First-principles data

Compound  Symmetry  System  Functional  Remark  Result  experiment
RbLiHgSe2  I-4m2, #119  -  SevenNet-0 (machine-learned potential)  -  volume 28.2 Å³ per atom  -
BaPtBiO6  P-31m, #162  -  r2SCAN  doubtful  energy relative to the P312 order 12.67 meV/atom  -
FeGa2Al6  P-62m, #189  collinear up-up-down state  r2SCAN  -  magnetic moment 0.02 μB per atom  -
NaTi2O4  Pnma, #62  -  r2SCAN  -  lattice constant a 9.253 Å; lattice constant b 2.948 Å; lattice constant c 10.74 Å; density 4.142 g/cm³; mean distance to the nearest neighbour 2.037 Å; shortest distance from Ti to another atom 1.953 Å  a = 9.261, b = 2.956, c = 10.754 Å (diffraction, on the paper's own axes)